| Compound | Space group | System | Method | Remark | Result | experimental value |
|---|---|---|---|---|---|---|
| Cu3Ge | Pm-3m, cubic | - | PBEsol+D3(BJ) | - | volume per atom 11.8 Å3/atom | - |
| ordered Mn2Ga0.5Al0.5 | Cmmm, orthorhombic | - | LDA | - | DOS near E_F (about ±0.2 eV) 0.990 states/eV per atom | - |
| C2H10N2OSe3W | P21/c, monoclinic | - | r²SCAN+D3(BJ) | - | ΔH_f -0.44 eV atom⁻¹ | - |
| ZrSnSSe3 | Cm, monoclinic | +1.6% biaxial strain in the (100) plane, other dimensions held | r²SCAN+D3(BJ)-ATM | - | DOS near E_F (about ±0.2 eV) 0.143 states/eV per atom; E(ε) − E(0) 4.959 meV atom⁻¹; average in-plane stress (σ_xx + σ_yy)/2 (tensile > 0) 1.907 GPa | - |
| Mg2HfBiO6 | R3 | +2.4% biaxial strain in the (0001) plane, other dimensions held | TASK | - | DOS near E_F (about ±0.2 eV) 0.478 states/eV per atom | - |
| MnSiN2 | P63/mmc, hexagonal | - | r²SCAN | not the ground state | theoretical band gap E_g 0.00 eV | MnSiN2 (Pna21): band gap = 3.5 eV (powder, diffuse reflectance) |
| Pd5P | C2/m, monoclinic | on the lattice of Pd5As | GGA-PBEsol | - | DOS near E_F (about ±0.4 eV) 0.683 states/eV per atom | - |
| tetragonal SrHfO3 | - | +0.75% uniaxial strain along [110] | GLLB-SC | - | electron band mass 0.68 mₑ | - |
| Mn2Ti3AlS8 | R-3m, rhombohedral | - | PET-OMat-S (machine-learned potential) | - | ΔH_f -1.09 eV atom⁻¹ | - |
| Zn4HfGeO8 | C2/m | - | r²SCAN | - | theoretical direct gap E_g,dir 2.289 eV | - |
| KNaMnH6 | P42/mmc, tetragonal | - | GGA-PBEsol | - | directionally averaged hole effective mass (harmonic mean) 1.872 mₑ; arithmetic mean of the Voigt and Reuss shear moduli 7.52 GPa; Hill-averaged Young's modulus 19.88 GPa; largest normal-mode wavenumber at the simulation cell's Brillouin-zone center 1727 1/cm; maximum local spin moment 2.973 μ_B; E − E(F-43m ordering) 1.454 meV atom⁻¹ | - |
| Tl2O2ClBr | Pmm2, orthorhombic | - | DD-PBE0 | - | theoretical direct gap E_g,dir 2.201 eV | - |